Simulation summary

Formula & Symmetry & Functional & Remark & Result & measured \\
\hline
B2 CoSi & - & r2SCAN & without LO-TO splitting & highest optical phonon frequency at Γ 291 cm-1 & CoSi (B20 cubic, P213): highest zone-centre phonon = 423.4 cm⁻¹ (single crystal, 40 K, inelastic neutron scattering) \\
Al$_3$N$_2$As & P3m1 & BEEF-vdW & - & ΔE$_f$ -0.7 eV atom⁻¹ & - \\
VPd2Ni & P4/mmm & HSE06 & - & Debye temperature from elastic constants 373.9 K & - \\
CuAg4Sn & C2/m & r2SCAN & - & cell volume per atom 17 Å³ per atom & - \\